| Formula | Symmetry | System | Theory | Remark | V/N [A^3/atom] | measured |
|---|---|---|---|---|---|---|
| CuInO | Cmme, #67 | - | r²SCAN+D3(BJ) | - | 17.1 | - |
| β-Ge3N4 | P63/m, #176 | ε_[0001] = -2%, uniaxial | DFT (PBE) | - | 12.5 | - |
| SiSn | Imm2 | - | DFT (r2SCAN) | - | 27.2 | - |
| In3P2As | P3m1 | - | PET-OMat-S (machine-learned potential) | - | 27.5 | - |
| B2 FeCo | - | - | DFT (PBEsol) | - | 11.0 | volume = 11.66 Å³/atom (diffraction) |
| ZrSi3C2Ge2 | P3m1 | - | vdW-DF-cx | - | 15.3 | - |
| AlLuSc2O6 | P-6m2, #187 | - | DFT (PBEsol) | - | 11.9 | - |
| ordered Si2.75Ge0.25N4 | P1, #1 | - | GFN1-xTB (tight binding) | - | 11.5 | - |
| Pt2GdP2 | P4/nmm, #129 | - | PBE+U | - | 17.5 | - |
| Ni2PrSb2 | I4/mmm, #139 | at 1.5 GPa | PET-OMat-S (machine-learned potential) | not the ground state | 20.2 | - |
| V2NbTa5C8 | P2/m, #10 | ε_[100] = +1%, uniaxial | DFT (PBE) | - | 10.8 | - |
| Sn2Au7Rb4 | R-3m, #166 | biaxially strained by +1.5% in the (11-20) plane | PET-OMAD-S (machine-learned potential) | - | 30.0 | unstrained Sn2Au7Rb4 (R-3m): volume = 29.88 Å³/atom (diffraction) |
| NaBaSnBiO6 | F-43m | - | PET-OMat-S (machine-learned potential) | - | 14.8 | - |
| AgCl | P63mc, #186 | - | DFT (PBEsol) | - | 25.4 | AgCl (Fm-3m): volume = 21.33 Å³/atom (diffraction) |
| ordered Cd0.5Zn0.5S | P3m1, #156 | - | Stillinger-Weber (force field) | - | 22.2 | - |
| AuLi2Mg3 | P-3m1, #164 | - | RPBE | - | 19.0 | - |